Simulation summary

Crystal, Symmetry, Case, Functional, Remark, Result, measured
ordered Sn0.3Ge0.6Si0.1, "R3m, #160", -, DFT-PBEsol, -, cell length a 4.188 angstrom; c-axis length 51.26 angstrom; crystal density 5.246 g cm⁻³; avg. NN distance r_NN 2.515 angstrom; minimum first-shell coordination distance d_min of Si 2.403 angstrom; longest Si bond length in the first coordination shell 2.577 angstrom, -
γ-indium monoselenide, -, -, DFT (LDA), doubtful: the gap is so narrow that the bands may be crossed or inverted, calculated direct band gap 0.102 eV, smallest direct gap = 1.35 eV (rhombohedral)
delafossite PdCoO2, R-3m, -3% uniaxial strain along [1-100], DFT-PBEsol, -, cell length a 2.759 angstrom; c-axis length 17.72 angstrom; crystal density 8.248 g cm⁻³; avg. NN distance r_NN 1.896 angstrom; minimum first-shell coordination distance d_min of O 1.867 angstrom; longest O bond length in the first coordination shell 1.985 angstrom, "unstrained PdCoO2 (3R delafossite, R-3m): a = 2.83, c = 17.745 Å (powder X-ray diffraction)"
NbWMo3, Fmm2, +2% biaxial strain in the (001) plane, DFT-PBEsol, -, longest Mo bond length in the first coordination shell 3.221 angstrom; ε_⊥ (normal to the (001) plane) -1.835 %, -
Fe3Co3Pd2Ni4, Cm, +2.4% uniaxial strain along [100], DFT-PBEsol, -, volume 11.5 Å^3/atom, -
In3PAsBi, "Pm, #6", "(001) biaxial strain, ε = -1.6%", DFT-PBE, -, longest Bi bond length in the first coordination shell 2.916 angstrom; ε_⊥ (normal to the (001) plane) 0.959 %, -
WRe3S4Te4, R3m, -, DFT (LDA), doubtful, density of states within about 0.4 eV of the Fermi energy 0.243 states/eV per atom, -
MgGeZn2O4, Pm, -, DFT-PBEsol, -, crystal density 4.786 g cm⁻³; avg. NN distance r_NN 1.966 angstrom; cell length a 5.327 angstrom; lattice parameter b 3.288 angstrom; c-axis length 5.804 angstrom; angle between the a and c axes of the conventional cell 95.32 °, -
ordered InSe0.5S0.5, "P-3m1, #164", "(0001) biaxial strain, ε = -1.5%", PET-OMAD-S+D3(BJ) (machine-learned potential), -, volume 25.5 Å^3/atom, -
MgBi2TiO6 (magnesium bismuth titanium oxide), "R-3, #148", -, DFT-PBEsol, -, calculated E_gap 2.43 eV, -
ZrCs2Br3I3, "R3m, #160", "(0001) biaxial strain, ε = +2%", DFT-PBEsol, -, volume 40.5 Å^3/atom, -
HfZrSnO6, P3m1, -, HSE06@PBE, -, calculated direct band gap 4.510 eV, -
ScCu3Se3, R-3, at 5 GPa, vdW-DF, -, electron effective mass 0.98 m₀, -
Ba2NbTiO6 (barium niobium titanium oxide), "P4/mmm, #123", +3.6% [100]/[001] shear strain, DFT-PBEsol, -, density of states within about 0.2 eV of the Fermi energy 0.199 states/eV per atom; ΔE vs. the undeformed cell 5.570 meV atom⁻¹; shear stress τ 3.780 GPa, -
CuSbF4, "Cmmm, #65", under an applied pressure of 4 GPa, DFT-PBEsol, doubtful, density of states within about 0.2 eV of the Fermi energy 0.480 states/eV per atom, -
CuLi2Sb (copper lithium antimonide), "Fm-3m, #225", -, HSEsol, -, calculated E_gap 0.00 eV, -
MnFeNi6 intermetallic, "P4/mmm, #123", -, DFT-PBE, -, density of states within about 0.2 eV of the Fermi energy 0.737 states/eV per atom; degree of spin polarisation around E_F -32.07 %; maximum site-projected spin moment 3.192 Bohr magnetons, -
TiPdSi2 (titanium palladium silicide), "Pmn21, #31", -, DFT-PBE, -, volume 14.7 Å^3/atom, -
NbFeSi (niobium iron silicide), "Pnma, #62", -, DFT-PBE, -, volume 13.6 Å^3/atom, -
Fe2Co3Ni3 intermetallic, "P-4m2, #115", "(001) biaxial strain, ε = -2%", PET-OMat-S (machine-learned potential), -, ΔE vs. the undeformed cell 5.525 meV atom⁻¹; mean in-plane stress (negative in compression) -4.209 GPa, -
ordered PbZr0.5Ti0.5O3, "P4/mmm, #123", -, SevenNet-l3i5 (machine-learned potential), without LO-TO splitting, top zone-centre optical mode 720 cm^-1, -
CuAl intermetallic, "P-6m2, #187", "-2.25% strain along [0001], no Poisson relaxation", DFT-PBE, -, avg. NN distance r_NN 2.561 angstrom; minimum first-shell coordination distance d_min of Al 2.561 angstrom; longest Al bond length in the first coordination shell 2.795 angstrom, -
CoPt3AgCd3 intermetallic, "P4mm, #99", in the CoNi3AgCd3 lattice, DFT-PBE, -, avg. NN distance r_NN 2.687 angstrom; first-shell ⟨d⟩ at the Pt site 2.781 angstrom, -
ThSbSe, "P4/nmm, #129", in the ThSbTe lattice, SevenNet-0 (machine-learned potential), -, elastic constant C44 18.81 GPa; ν_H 0.344; isotropic aggregate V_P 3.008 km s⁻¹; v_t (polycrystal) 1.468 km s⁻¹; Debye temperature Θ_D from the average sound velocity 157.7 K, -